Calculated properties

Within DFT-r2SCAN, Ru3Ba4O10 (space group No. 64) is found to have a B_0 of 109 GPa. In the lab, it shows a bulk modulus of 113.3 GPa (X-ray diffraction to 5.4 GPa).

Within MS2, defect stannite In2HgTe4 is found to have a B_0 of 24 GPa. In the lab, it shows a bulk modulus of 29.9 GPa (defect stannite, single crystal, 77 K, ultrasonic).

fluorite CdF2 was studied in MS2, where its longitudinal sound speed c_l equals 4.89 km s⁻¹, its transverse acoustic velocity equals 2.26 km s⁻¹ and its Debye temperature (Θ_D) equals 316 K. In the lab, it shows a longitudinal speed of sound of 4.838 km/s (fluorite, 295 K, Hill average of single-crystal constants, ultrasonic pulse), a transverse speed of sound of 2.26 km/s (fluorite, 295 K, Hill average of single-crystal constants, ultrasonic pulse) and a Debye temperature of 321.9 K (fluorite, 295 K, from elastic constants, Hill average of single-crystal constants, ultrasonic pulse).

Within rVV10, pyrochlore Ti2Y2O7 (space group No. 227) is found to have a G_iso of 101 GPa, an E (polycrystalline average) of 256 GPa, a Poisson's ratio of a randomly oriented polycrystal of 0.272, a single-crystal elastic constant C11 of 332 GPa, a single-crystal elastic constant C12 of 114 GPa and a single-crystal elastic constant C13 of 114 GPa. Experiment gives it a C11 of 329.5 GPa (single crystal, resonant ultrasound spectroscopy).

Bi2Mo3O12 (space group P21/c) (on the r2SCAN structure) was studied in G₀W₀@PBE, where its calculated energy band gap equals 4.10 eV. Experimentally, it has a band gap of 2.88 eV.

Fe4O5 (space group No. 63) was studied in revPBE+D3 (remark: D3 may have made this false), where its spin moment of iron equals 3.44 Bohr magnetons and its spin moment of oxygen equals 0.14 Bohr magnetons.

Within LAK, chalcopyrite CdSiP2 is found to have an average volume per atom of 21.9 Å3/atom.

Within RPBE, PbB4O7 (space group No. 31) is found to have an average volume per atom of 9.1 Å3/atom. When PbB4O7 (Pmn21) is measured, the volume is 8.58 Å³/atom (293 K, diffraction).

triclinic WCuO4 (space group No. 2) was studied in PET-OMat, Reuss's bound at 300 K, on a structure that the potential relaxed and DFT didn't, where its B_0 equals 59 GPa. In the lab, WCuO4 (P-1) shows a bulk modulus of 139 GPa.

In5RhCe (space group No. 123) was studied in BLYP, where its magnetization M equals 0.16 μB/atom.

Gd2O3 (space group Ia-3) was studied in optB86b-vdW, where its calculated lowest direct bandgap equals 3.20 eV. As measured, Gd2O3 (C2/m) has an optical gap of 5.1 eV (roughly, at an unstated temperature, by electron energy-loss spectroscopy, on a thinned polycrystal).

tetragonal BiOI (space group No. 129) was studied in r²SCAN0, where its calculated energy band gap equals 3.23 eV. Experiment gives it a band gap of 1.83 eV (tetragonal, powder, UV-vis diffuse reflectance).